Calculated properties

* CrNi5 (F-43m): HSE06 hybrid DFT (remark: not the ground state) net spin moment 1.3 μB per atom
* SnPtScLi (F-43m, #216): DFT-LDA theoretical energy gap 0.9 eV
* Al₆ZrHf₂ (P6/mmm, #191): r2SCAN meta-GGA N(E) within ~0.2 eV of E_F 0.417 states/eV per atom
* RhIn (P63/mmc): DFT-LDA theoretical energy gap 0.0 eV
* AuNa₃O (Pm-3m, #221), +3% biaxial strain in the (001) plane: GGA-PBEsol lowest optical phonon frequency at Γ (imaginary shown as negative) 71.87 1/cm
* CdAu₂GeSeSTe₂ (Cm, #8): BLYP (remark: doubtful: it includes the strain energy of another functional's geometry) heat of formation -0.2 eV atom⁻¹
* Li₂AuPSe₄ (I-42m, #121): MACE-MPA-0 (machine-learned potential) max. Γ phonon freq. (computed cell) 339.6 1/cm
* BiIn2SbTe6 (Cm), +2.25% shear strain between [100] and [010]: rVV10 (remark: doubtful: the k-mesh, or the interpolation on it, may be too coarse) N(E) within ~0.2 eV of E_F 0.178 states/eV per atom
* CIN (R3m, #160), at 2 GPa: DFT-LDA (remark: without LO-TO splitting) highest Γ-point phonon frequency 2158 1/cm; vs experiment: CIN (R3m) at ambient pressure: highest zone-centre phonon 2172 cm⁻¹ (78 K, Raman)
* ZnTe (P6422), +2.25% uniaxial strain along [0001], other dimensions held: GGA-PBEsol theoretical energy gap 0.5 eV; vs experiment: unstrained ZnTe (phase not stated): band gap 2.25 eV (direct, mainly room-temperature values)
* KTlS2 (P-6m2): GGA-PBEsol incompressibility 22 GPa
* Li₂CaSr₃ (P4/mmm, #123): BEEF-vdW heat of formation 0.0 eV atom⁻¹